Benchmark for Sr3(BO3)P (P63/mmc)

Volume. Calculations give 18.09 Å³/atom with PBEsol+D3(BJ), 19.42 Å³/atom with DFT-PBE, 18.85 Å³/atom with r2SCAN+rVV10, 19.6 Å³/atom with SevenNet-0 (machine-learned potential), 18.81 Å³/atom with r2SCAN+D3(BJ), 19.08 Å³/atom with MACE-MPA-0 (machine-learned potential), 18.63 Å³/atom with DFT-PBEsol, 19.06 Å³/atom with PET-MAD-S 1.6 (machine-learned potential), 18.93 Å³/atom with r2SCAN+D4, 19.72 Å³/atom with MS-PBEl, 19.1 Å³/atom with DFT (r2SCAN) and 18.14 Å³/atom with DFT (LDA). In the lab it is 19.02 Å³/atom (diffraction).

Lattice constant c. Calculations give 12.74 Å with DFT (r2SCAN) and 12.58 Å with DFT-PBEsol. Experiment gives 12.706 Å (diffraction).

Lattice constant a. Calculations give 5.262 Å with DFT (r2SCAN) and 5.232 Å with DFT-PBEsol. Experiment gives 5.259 Å (diffraction).